DFT results

When an isolated sheet of cobalt dibromide (CoBr2) is calculated with MS2, the total magnetic moment per atom is 1.0 Bohr magnetons per atom.
We ran GLLB-SC on Zr2PbMgS6 in #25 and found that its calculated band gap is 2.7 eV.
We ran MACE-MPA-0+D3(BJ) (machine-learned potential) on hexagonal cadmium(II) telluride (-1% uniaxial strain parallel to [0001]) and found that its average volume per atom is 35 Å^3/atom. Experimentally, unstrained CdTe (F-43m) has a volume of 34.01 Å³/atom (diffraction).
We ran rVV10 on trigonal GST147 ((0001) biaxial strain, ε = -2.4%) and found that its energy relative to the unstrained structure is 8.416 meV/atom and its average in-plane stress (tensile positive) is -1.763 GPa.
We ran PBEsol on Sn11Ga in #8 ((001) biaxial strain, ε = -1.6%) and found that its average volume per atom is 26 Å^3/atom.
When ilmenite-type SnMnO3 in R-3 (at 7.5 GPa) is calculated with PBEsol, the unit cell dimension a is 5.307 Å, the c-axis lattice parameter is 14.03 Å, the mass per unit volume is 6.455 g cm⁻³, the mean nearest-neighbor separation is 2.037 Å, the shortest Mn–X distance (X in the first shell) is 2.056 Å and the maximum first-shell Mn–neighbour separation r_max is 2.259 Å. Measurements on SnMnO3 (R-3) at ambient pressure find a = 5.359, c = 14.505 Å (diffraction).
When face-centered cubic platinum is calculated with PBEsol, the N(E) within ~0.2 eV of EF is 1.786 states/eV per atom, the average vF is 4.309 10⁵ m/s, the Hill-averaged shear modulus GH is 68.42 GPa, the polycrystalline Young's modulus (Hill) is 190.3 GPa, the C11 is 361.6 GPa and the C12 is 255.4 GPa. Experiment gives it a shear modulus of 60.9 GPa (fcc, 298 K, annealed), a Young's modulus of 165 GPa (298 K), a C11 of 347 GPa (cubic, single crystal, 298 K) and a C12 of 250.7 GPa (cubic, single crystal).
We ran PBE+D3(BJ) on In3P2Sb in C2221 (remark: doubtful: it includes the strain energy of another functional's geometry) and found that its formation enthalpy is -0.1 eV atom⁻¹.
We ran WC on PdNi3 in #187 and found that its total magnetic moment per atom is 0.6 Bohr magnetons per atom. Measurements on Ni0.75Pd0.25 (alloy, Fm-3m) find a saturation moment per atom of 0.59 μB.
We ran PET-OMat-S (machine-learned potential) on TlYS2 in R-3m (on the lattice of TlBiS2) (remark: without LO-TO splitting) and found that its top zone-centre optical mode is 244 cm⁻¹.
When Mg2SSe in #160 is calculated with HSE06@PBE, the calculated band gap is 3.7 eV.
We ran PET-MAD-S 1.6 (machine-learned potential) on Zn3HgMgSe5 in #160 and found that its formation enthalpy is -0.8 eV atom⁻¹.
When 2H-zinc(II) sulfide ((0001) biaxial strain, ε = -0.5%) is calculated with Stillinger-Weber (force field), the average volume per atom is 20 Å^3/atom. In experiments on unstrained ZnS (P63mc), the volume is 19.81 Å³/atom (diffraction).
We ran r²SCAN on AuCu7In4 in P-3m1 and found that its average volume per atom is 15 Å^3/atom.
We ran SevenNet-l3i5 (machine-learned potential) on SnNbSr2O6 in #123 and found that its C44 is 55.62 GPa, its Poisson's ratio (Hill) is 0.289, its longitudinal sound velocity vl (polycrystalline) is 6.516 km/s, its speed of sound (shear waves, polycrystal) is 3.551 km/s and its Debye temperature derived from elastic moduli is 490.3 K.
We ran PBE on GeSi4C5 in P3m1 and found that its unit cell dimension a is 3.133 Å, its c-axis lattice parameter is 12.83 Å, its mass per unit volume is 3.730 g cm⁻³ and its mean nearest-neighbor separation is 1.908 Å.